Calculations on CsCl-type RhAl with r²SCAN yield a heat of formation of -1.17 eV per atom. Experiment gives it a formation enthalpy of -212.7 kJ/mol (powder, direct synthesis calorimetry).
With r²SCAN, we obtain for YO(IO3) (Pca21, #29) a heat of formation of -1.88 eV per atom.
Calculations on Te3I2 (C2/m, #12) with optB86b-vdW yield a heat of formation of 0.06 eV per atom.
Calculations on LaRu2GaGe (lanthanum ruthenium gallium germanide) (I4mm, #107) with GGA-PBEsol yield a heat of formation of -0.55 eV per atom.